Simulation summary

We ran PBE on orthorhombic Ag9 Bi1 In1 Sn1 in Amm2 and found that its density of electronic states g(E) within roughly 0.4 eV on either side of the Fermi level is 0.278 states/eV per atom.

When hexagonal Bi4 Cd1 Ge1 P2 in P-6m2 (at p = 3 GPa) is calculated with PET-OMat-S (machine-learned potential), the volume is 25.7 A^3/atom.

When tetragonal Br2 Ge1 I1 Rb1 in P4/mmm (at p = 8 GPa) is calculated with PET-MAD-S 1.6 (machine-learned potential), the volume is 29.0 A^3/atom.

When tetragonal Fe1 Mn1 Ni9 Pt1 in P4mm is calculated with SevenNet-0 (machine-learned potential), the volume is 11.4 A^3/atom.

We ran MACE-MPA-0 (machine-learned potential) on a 2D form of ordered MoS0.5Se1.5 (-3% uniaxial strain along the shortest lattice vector) and found that its E_strain is 11.29 meV/atom and its in-plane uniaxial stress (+ tensile, − compressive) is -4.004 N/m.

When rock-salt SrSe in Fm-3m is calculated with GW (G0W0 from PBE), the calculated energy band gap is 3.58 eV. Experiment gives SrSe (Fm-3m) an optical gap of 3.73 eV (NaCl type, 300 K, absorption edge).

When cubic Au1 Bi1 Hg2 in F-43m is calculated with PBEsol, the density of electronic states g(E) within roughly 0.2 eV on either side of the Fermi level is 0.476 states/eV per atom and the mean carrier speed at the Fermi energy is 8.139 10⁵ m/s.

When cubic perovskite SrRuO3 (at p = 12 GPa) is calculated with r2SCAN (remark: not the ground state), the calculated energy band gap is 0.00 eV. As measured, SrRuO3 (Pnma) at ambient pressure has a band gap of 0 eV (a metal, no gap).

When Sr2ZrFeO6 in Fm-3m is calculated with SevenNet-l3i5 (machine-learned potential), the volume is 13.3 A^3/atom.

When cubic ordered Ga0.25Sc0.75N in P-43m is calculated with r2SCAN, the volume is 13.7 A^3/atom.

When orthorhombic ordered Ge0.125Si0.875 in Amm2 is calculated with GFN1-xTB (tight binding), the volume is 22.3 A^3/atom.

We ran r2SCAN on NaMnGe2O6 in C2/c and found that its maximum local spin moment is 3.770 μB. As measured, NaMnGe2O6 (C2/c) has an ordered moment of 1.92 μB (for Mn, 3 K, neutron powder diffraction).

When Li3Ti2Ir3B in R3m is calculated with PET-OMat-S (machine-learned potential), the E_form is -0.37 eV per atom.

We ran GFN1-xTB (tight binding) on rhombohedral Al2 As3 In2 N1 in R3m and found that its volume is 21.1 A^3/atom.

When RbMnH3 in Pm-3m is calculated with PBE0, the maximum local spin moment is 4.401 μB.

When collapsed tetragonal CaFe2As2 in I4/mmm is calculated with LDA, the density of electronic states g(E) within roughly 0.2 eV on either side of the Fermi level is 0.485 states/eV per atom.

We ran PBE on L12 Fe3Ni (remark: doubtful) and found that its volume is 11.7 A^3/atom.

We ran PBE on monoclinic Ir1 Ni1 Pt2 Si4 in Pm (ε_biax = +1.5% in the (100) plane, all other strains zero) and found that its density of electronic states g(E) within roughly 0.2 eV on either side of the Fermi level is 0.277 states/eV per atom, its E_strain is 7.979 meV/atom and its average in-plane stress (tensile positive) is 5.790 GPa.

We ran PBE on KI in Pm-3m and found that its volume is 40.9 A^3/atom. When KI (Fm-3m) is measured, the volume is 44.09 Å³/atom (diffraction).

We ran PBE on AlBN2 in P3m1 and found that its directionally averaged hole effective mass (harmonic mean) is 0.832 m₀.

When tetragonal Cu3 In4 in I4/mmm (ε_biax = +3% in the (100) plane, all other strains zero) is calculated with PET-OMat-S (machine-learned potential), the E_strain is 11.49 meV/atom and the average in-plane stress (tensile positive) is 2.777 GPa.

We ran PBE on orthorhombic B4 Co8 Ni5 in Cmmm and found that its net magnetization is 0.57 μB per atom.

When tetragonal Br1 F1 In2 in P4/mmm is calculated with LDA, the volume is 27.2 A^3/atom.

When hexagonal Mn3 Sn1 in P63/mmc (-1% (0001) biaxial strain) is calculated with PBEsol, the lattice strain Δd/d_0 of the (0001) planes is 0.560 %.